Calculated properties

Compound & Space group & System & Theory & Result & expt. \\
\hline
Lu$_6$Nb$_3$C$_8$ & P1 & - & r²SCAN & bulk modulus 135 GPa & - \\
(01-12)-oriented NiSn$_4$ surface & P3$_1$21 & no spin & r²SCAN & work function 4.27 eV & - \\
Mn$_2$AlC & P6$_3$/mmc & - & r²SCAN & volume 11.3 Å³ per atom & - \\
Mg$_2$Ga$_4$O$_2$S$_5$Cl$_2$ & P-3m1 & - & r²SCAN & density 3.38 g/cm³; energy above competing phases 77 meV/atom; cohesive energy 3.95 eV/atom & - \\
Ti5C3O2 & C2/m & - & r²SCAN & surface energy of the lowest termination of the easiest face 1.89 J/m²; work function of the lowest termination of the easiest face 3.35 eV & - \\
K$_2$MgTe$_2$ & Ibam & - & r2SCAN+rVV10 & energy of formation -1.23 eV per atom & - \\
CaLaCuGaO$_5$ & Cm & - & HSE06 & theoretical band gap 3.12 eV & - \\
LiMgZn$_{12}$AlGeF$_{32}$ & P1 & - & HSE06 & theoretical band gap 4.92 eV & - \\
Zr$_7$C$_6$ & R-3 & - & r²SCAN & net moment 0.00 μB per atom & - \\
TlAg$_2$Zn$_2$(AsO$_4$)$_3$ & I4$_1$/acd & - & HSE06 & theoretical band gap 1.28 eV & - \\
(100)-oriented Ta$_3$Nb surface & Fm-3m & - & r2SCAN+rVV10 & surface energy 2.93 J/m² & - \\
SrLaMnAlO$_6$ & P6$_3$/mmc & - & HSE06 & theoretical least direct gap 3.56 eV & - \\
Ta2S & P2/c & - & r²SCAN & net moment 0.00 μB per atom & - \\
Nd$_2$HfBO$_2$N$_3$ & Pnma & - & r²SCAN & density 7.98 g/cm³; energy above competing phases 238 meV/atom & - \\
Zn$_3$Al$_2$Sn$_3$As$_8$ & I-43m & - & r2SCAN+rVV10, with faces that a learned potential relaxed and DFT didn't & formation energy of a 5 nm particle, from slabs that a learned potential relaxed and DFT didn't -0.142 eV per atom & - \\
Mg2Pd2In & P4/mbm & - & a learned potential, on a structure that the potential relaxed and DFT didn't & volume by a learned potential, on a structure that it relaxed and DFT didn't 17.42 Å³ per atom; formation energy by a learned potential, on a structure that it relaxed and DFT didn't -0.610 eV per atom; energy above rivals by a learned potential, on a structure that it relaxed and DFT didn't 29 meV per atom & - \\
Nb$_2$NSe$_2$ & P6$_3$mc & - & r2SCAN+rVV10 & volume 16.9 Å³ per atom & - \\
fluorite-type CoSi$_2$ & Fm-3m & - & PBEsol & volume 12.5 Å³ per atom & volume = 12.87 Å³/atom (diffraction) \\
BaInI$_3$ & Pnma & - & an estimate of Ce³⁺'s light (r2SCAN+U ΔSCF and a learned potential's force constants) & estimated Stokes shift of Ce³⁺ 0.08 eV; estimated width of each of Ce³⁺'s two emission bands at 300 K 105 meV & - \\
(20-1)-oriented Sc$_5$Se$_6$S$_2$ surface & P2$_1$ & - & r²SCAN & surface energy 0.41 J/m² & - \\
Cu$_2$ReO$_5$ & P-1 & - & r²SCAN & bulk modulus 33 GPa & - \\
(101)-oriented Cs$_2$CuAsSe$_4$ surface & I-4 & - & r²SCAN & surface energy 0.22 J/m² & - \\
HfSnO$_4$ & Cmmm & - & r²SCAN & density 8.09 g/cm³; cohesive energy 6.31 eV/atom & - \\
zinc-blende AlP & - & - & r2SCAN+rVV10 & energy of formation -0.73 eV per atom & formation enthalpy = -39.8 kcal/mol (298 K) \\